Simulation summary

* Ba2MgPd4Sb3 (space group P-4m2): r²SCAN a 4.705 Å, c 10.85 Å
* Au4Cu3Zn (space group C2/m), Cd on the Cu site (next to 8 Au and 4 Zn), 1 of 12 replaced: GGA-PBEsol a 5.688 Å, b-axis lattice constant 5.738 Å, c 7.750 Å, ⟨d⟩ from the doped site to its 12 NNs 2.830 Å, relative variation of the volume per atom 1.734 %
* Nb5Si3 (space group Fmmm), Li substituting for Si (site 2 of 3), 1 in 12: r²SCAN a 9.313 Å, b-axis lattice constant 9.303 Å, c 11.88 Å, ⟨d⟩ from the doped site to its 9 NNs 2.599 Å, relative variation of the volume per atom -0.111 %
* aluminium nitride (space group F-43m), Mn on the Al site, 1 of 27 replaced: r²SCAN a 4.377 Å, ⟨d⟩ from the doped site to its 4 NNs 1.968 Å, relative variation of the volume per atom 0.498 %
* AgIn2 (space group Fm-3m): r²SCAN a 6.615 Å
* Co2NiCu (space group I-4m2): r²SCAN a 3.630 Å, c 6.630 Å
* Ti2CoCu (space group P4mm): r²SCAN a 3.054 Å, c 5.934 Å, mass density 6.550 g/cm3, average nearest-neighbor distance 2.557 Å, minimum nearest-neighbour distance 2.531 Å
* KTlTe5 (space group Cm), Si on the Tl site, 1 of 4 replaced: r²SCAN a 11.42 Å, b-axis lattice constant 9.007 Å, c 5.534 Å, ⟨d⟩ from the doped site to its 9 NNs 3.629 Å, relative variation of the volume per atom -0.983 %
* Fe3Co4NiB4 (space group Amm2), Cr on the Fe site (next to 4 B, 6 Co, 4 Fe and 1 Ni), 1 of 9 replaced: GGA-PBEsol a 6.957 Å, b-axis lattice constant 4.150 Å, c 7.055 Å, ⟨d⟩ from the doped site to its 15 NNs 2.443 Å, relative variation of the volume per atom 0.049 %
* Ni5Ge2 (space group Cccm): r²SCAN a 5.731 Å, b-axis lattice constant 11.18 Å, c 5.054 Å
* ScIrO4 (space group P21/c), Co on the Ir site, 1 of 8 replaced: r²SCAN a 7.350 Å, b-axis lattice constant 5.101 Å, c 7.150 Å, ⟨d⟩ from the doped site to its 6 NNs 1.899 Å, relative variation of the volume per atom -0.994 %
* CaTi2O4 (space group Cmcm), Re substituting for Ti, 1 in 12: r²SCAN a 3.084 Å, b-axis lattice constant 9.685 Å, c 10.05 Å, ⟨d⟩ from the doped site to its 6 NNs 2.115 Å, relative variation of the volume per atom 0.344 %
* D019 Ti3Sn, Ta on the Sn site, 1 of 6 replaced: r²SCAN a 5.885 Å, c 4.765 Å, ⟨d⟩ from the doped site to its 12 NNs 2.884 Å, relative variation of the volume per atom 0.187 %
* Ag5F6 (space group C2/m): GGA-PBEsol a 5.483 Å, b-axis lattice constant 9.704 Å, c 6.654 Å
* ordered CdS0.6Te0.4 (space group Cm), P on the S site (site 2 of 3), 1 of 9 replaced: r²SCAN a 7.480 Å, b-axis lattice constant 4.327 Å, c 18.11 Å, ⟨d⟩ from the doped site to its 4 NNs 2.516 Å, relative variation of the volume per atom -0.179 %
* ScCu2Al3 (space group P6/mmm), Hf on the Sc site, 16.7% Hf doping: r²SCAN a 5.200 Å, c 3.972 Å, ⟨d⟩ from the doped site to its 18 NNs 3.163 Å, relative variation of the volume per atom -0.436 %
* Y5Co2Si (space group Fmmm), Zn on the Co site (site 1 of 2), 1 of 8 replaced: r²SCAN a 10.48 Å, b-axis lattice constant 10.69 Å, c 13.28 Å, mean distance between the dopant and the closest atom 2.645 Å, relative variation of the volume per atom 0.650 %
* Al6NAsSb4 (space group C2), Te on the Sb site (site 1 of 4), 6.25% Te doping: r²SCAN a 5.781 Å, b-axis lattice constant 17.19 Å, c 5.801 Å, ⟨d⟩ from the doped site to its 4 NNs 2.682 Å, relative variation of the volume per atom 0.234 %
* barium metatitanate (space group C2221): GGA-PBEsol a 5.711 Å, b-axis lattice constant 9.845 Å, c 13.90 Å
* GaAl2N2As (space group P1): r²SCAN a 3.399 Å, b-axis lattice constant 5.562 Å, c 9.197 Å
* Ni8In2P (space group P4/mmm), Sb on the P site, 1 of 4 replaced: r²SCAN a 3.713 Å, c 10.06 Å, ⟨d⟩ from the doped site to its 8 NNs 2.433 Å, relative variation of the volume per atom 2.491 %
* Mg6PtIn2 (space group P31m), Cd on the In site, 1 of 12 replaced: r²SCAN a 8.025 Å, c 3.391 Å, ⟨d⟩ from the doped site to its 11 NNs 3.103 Å, relative variation of the volume per atom -0.420 %
* Fe-langasite Sr3Fe3Si2NbO14, Ga on the Si site, 1 of 6 replaced: r²SCAN (remark: not the ground state) a 8.314 Å, c 5.150 Å, ⟨d⟩ from the doped site to its 4 NNs 1.843 Å, relative variation of the volume per atom 0.101 %
* perovskite YTiO3, Cl on the O site (5-fold site), 1 of 24 replaced: r²SCAN a 5.810 Å, b-axis lattice constant 7.622 Å, c 5.354 Å, ⟨d⟩ from the doped site to its 2 NNs 2.353 Å, relative variation of the volume per atom 3.035 %
* ScTe2 (space group C2/m), In on the Sc site, 1 of 10 replaced: r²SCAN (remark: doubtful: the cells may differ in a second way, such as a distortion that only some of them made, so their differences needn't come from the stated change) a 7.644 Å, b-axis lattice constant 14.01 Å, c 4.133 Å, ⟨d⟩ from the doped site to its 8 NNs 3.258 Å, relative variation of the volume per atom 4.409 %
* BaLaPd2Ga2 (space group P-3m1), Au on the Pd site, 1 of 8 replaced: r²SCAN a 4.508 Å, c 8.577 Å, ⟨d⟩ from the doped site to its 3 NNs 2.663 Å, relative variation of the volume per atom 0.509 %
* YZn3 (space group Pnma): r²SCAN a 6.634 Å, b-axis lattice constant 4.339 Å, c 10.02 Å, mass density 6.563 g/cm3, average nearest-neighbor distance 2.654 Å, minimum nearest-neighbour distance 2.541 Å; vs expt.: a = 6.69, b = 4.405, c = 10.111 Å (diffraction, on the paper's own axes)
* BaSiO3 (space group P212121), Se substituting for O (site 2 of 3), 1 in 24: HSE a 4.650 Å, b-axis lattice constant 5.769 Å, c 12.72 Å, mean distance between the dopant and the closest atom 2.198 Å, relative variation of the volume per atom 5.410 %
* BaMg11Zn (space group C2/m): r²SCAN a 5.833 Å, b-axis lattice constant 14.72 Å, c 7.896 Å
* InBiO2 (space group R-3m): r²SCAN a 3.350 Å, c 20.72 Å, mass density 8.800 g/cm3, average nearest-neighbor distance 2.254 Å, minimum nearest-neighbour distance 2.212 Å
* ordered Hf0.2Ti0.8C (space group I4/m): r²SCAN a 6.951 Å, c 4.406 Å, mass density 6.708 g/cm3, average nearest-neighbor distance 2.157 Å, minimum nearest-neighbour distance 2.146 Å
* Cs2NbSBr5 (space group I4mm): r²SCAN a 7.565 Å, c 11.07 Å